| formula | space group | system | functional | remark | electronic permittivity | lab value |
|---|---|---|---|---|---|---|
| SmPO4 | P21/c | - | r2SCANh | - | 3.20 | - |
| YVO4 | I41/amd | on the r2SCAN structure | r2SCAN with independent particles and r2SCAN's gap | - | 4.56 | - |
| α-tellurium dioxide | - | - | DFT (r2SCAN) | - | 5.00 | electronic permittivity = 5.38 (alpha, tetragonal paratellurite, single crystal, along c, 300 K, FT-IR reflectance) |
| CdIn2S4 | Fd-3m | - | BLYP | - | 7.85 | electronic permittivity = 6.5 |
| orthorhombic YFeO3 | Pnma | on the r2SCAN+U structure | hybrid DFT (HSE06) | on the structure from r²SCAN+U | 4.96 | - |
| double perovskite Ca2AlTaO6 | - | - | hybrid DFT (HSE06) | - | 3.80 | - |
| chalcopyrite ZnSnAs2 | I-42d | on the r2SCAN+rVV10 structure | r2SCAN with spin-orbit coupling | by independent particles and with the shift to HSE06's gap | 12.6 | electronic permittivity = 13 (in the basal plane) |
| magnesite (magnesium carbonate) | - | r2SCAN-D4 optimized structure | DFT (r2SCAN) | - | 2.67 | - |
| α-alumina | R-3c, no. 167 | - | r2SCANh | - | 2.99 | electronic permittivity = 3.1 (single crystal, 300 K) |
| orthorhombic InI (indium(I) iodide) | Cmcm, no. 63 | - | B3LYP | it relaxed far from the starting structure | 3.24 | electronic permittivity = 7.7 |
| CuB2O4 | I-42d | - | PBE+D3 | - | 4.95 | - |
| cubic NaClO3 (sodium chlorate) | P2_13, no. 198 | - | r2SCAN0 | - | 2.22 | electronic permittivity = 2.26 (square of refractive index, labelled sodium D line) |
| cubic indium phosphide | F-43m, no. 216 | based on the r²SCAN-rVV10 crystal structure | r2SCAN+rVV10 with independent particles and r2SCAN+rVV10's gap | - | 9.87 | electronic permittivity = 9.52 (single crystal, optical value extrapolated to zero energy) |
| BaDy2CuO5 | Pnma | - | revPBE | - | 6.26 | - |
| zinc blende copper(I) chloride | F-43m, no. 216 | - | PBE+D3 | - | 5.22 | electronic permittivity = 3.7 |
| chalcopyrite cadmium silicon arsenide | - | - | revPBE+D3 | - | 12.8 | electronic permittivity = 11.6 (in the basal plane) |
| RbTiO(AsO4) | Pna21 | - | DFT (LDA) | - | 3.94 | - |
| dolomite calcium magnesium carbonate | R-3, no. 148 | - | B3LYP | - | 2.56 | - |
| rock salt rubidium bromide | - | - | B3LYP | - | 2.32 | electronic permittivity = 2.34 (square of refractive index) |
| NaCl-type barium oxide | - | - | DFT (LDA) | - | 4.28 | electronic permittivity = 3.83 (rocksalt) |
| ilmenite cobalt titanate | - | lattice parameters and atomic positions from r2SCAN+U | r2SCAN+U with independent particles and r2SCAN+U's gap | - | 5.67 | electronic permittivity = 4.08 (ilmenite, single crystal, along c, 300 K, far-infrared reflectivity fit) |
| monoclinic Eu2W3O12 (europium(III) tungstate) | C2/c, no. 15 | r²SCAN-relaxed geometry | r2SCAN with independent particles and HSE06's gap | - | 3.90 | - |
| T′-neodymium cuprate | - | at the r2SCAN-D3 optimized geometry | hybrid DFT (HSE06) | on the structure from r²SCAN+D3 | 4.72 | - |
| cubic boron phosphide | - | - | revPBE | - | 9.15 | electronic permittivity = 8.6 (zincblende) |
| cubic ZrTe3O8 | Ia-3, no. 206 | - | DFT (LDA) | - | 5.20 | - |
| tetragonal Ba2TbNbO6 | I4/m, no. 87 | - | DFT (r2SCAN) | - | 4.47 | - |
| tetragonal BaNd2ZnO5 | I4/mcm, no. 140 | - | HSEsol | - | 4.21 | - |
| double perovskite strontium yttrium tantalate | - | - | HSE06+D3 | - | 3.85 | - |
| rock salt lithium chloride | Fm-3m, no. 225 | - | r2SCAN0 | - | 2.76 | electronic permittivity = 2.7 (table mostly at 300 K) |
| B1 sodium fluoride | - | - | hybrid DFT (HSE06) | - | 1.77 | electronic permittivity = 1.72 |
| zinc blende ZnSe | - | - | BLYP | - | 7.72 | electronic permittivity = 5.7 |
| scheelite-type barium tungstate | I4_1/a, no. 88 | - | B3LYP | - | 3.07 | - |